DFT results

Task: estimate the r2SCAN result for AlCo3 in R-3m.
Answer: volume 11.3 Å3/atom

Q: What does LDA give for Ga2AlSb2P in Imm2?
A: The volume is 25.0 Å3/atom.

Task: estimate the PBEsol result for Nb3Mo7 in C2/m.
Answer: volume 15.9 Å3/atom

Task: estimate the r2SCAN+D3(BJ) result for C8H24Cl2AgN4O8 in P-1.
Answer: volume 8.9 Å3/atom

Q: What does BEEF-vdW give for Ir4Al5 in P-1?
A: The volume is 14.6 Å3/atom.

Q: What does SevenNet-0+D3(BJ) (machine-learned potential) give for Na2ScBiSe2S2 in P2/m (biaxially strained by +1% in the (001) plane)?
A: The volume is 23.0 Å3/atom.

Task: estimate the PBEsol result for TaNi4 in R-3m.
Answer: volume 12.1 Å3/atom

Task: estimate the r2SCAN+SOC result for Ga7P2Bi4Sb in R3m.
Answer: volume 28.1 Å3/atom

Q: What does TM give for Ti2ZnGa in P4/mmm (biaxially strained by +1.2% in the (001) plane)?
A: The volume is 15.2 Å3/atom.

As measured, unstrained NbAs (I41md) has a volume of 17.39 Å³/atom (diffraction).
Q: What does BEEF-vdW give for NbAs in I4_1md (uniaxial strain ∥ [110]: -2.25%)?
A: The volume is 17.6 Å3/atom.

Q: What does HISS give for SrCaIrPtSn4 in Amm2 (+1% biaxial strain in the (001) plane)?
A: The volume is 23.5 Å3/atom.

Q: What does LDA give for Ga2Al4AsBi5 in P3m1?
A: The volume is 30.0 Å3/atom.

Q: What does PET-MAD-S 1.6 (machine-learned potential) give for Ge2SnSSe2 in P-3m1?
A: The volume is 23.2 Å3/atom.

Q: What does SevenNet-l3i5 (machine-learned potential) give for AlMo5 in Cmmm?
A: The volume is 15.7 Å3/atom.

Task: estimate the r2SCAN result for Ti3Sn in Pm-3m.
Answer: volume 17.9 Å3/atom

Q: What does PBEsol give for In3Al2As2Sb3 in R3m?
A: The volume is 29.7 Å3/atom.

Q: What does MACE-MPA-0 (machine-learned potential) give for Ge2Bi2Te5 in Cm (biaxially strained by +0.8% in the (100) plane)?
A: The volume is 34.1 Å3/atom.

Q: What does PBEsol give for RuFe3Al4 in P4/mmm?
A: The volume is 12.0 Å3/atom.

Task: estimate the r2SCAN result for MgCu2WN4 in I-42m (uniaxial strain ∥ [100]: +1.5%).
Answer: volume 12.0 Å3/atom

Q: What does HSE06 give for HfTiRh6 in P4/mmm (+2.4% biaxial strain in the (001) plane)?
A: The volume is 14.7 Å3/atom.

Q: What does HSE06 give for NiAgIn2 in P2_1/m?
A: The volume is 18.3 Å3/atom.

Task: estimate the r2SCAN result for CdRhF6 in P-31c.
Answer: volume 13.6 Å3/atom

Task: estimate the r2SCAN result for Sc2PdZn in Fm-3m.
Answer: volume 18.2 Å3/atom

Q: What does BEEF-vdW give for Al3MoC4 in R-3m?
A: The volume is 9.9 Å3/atom.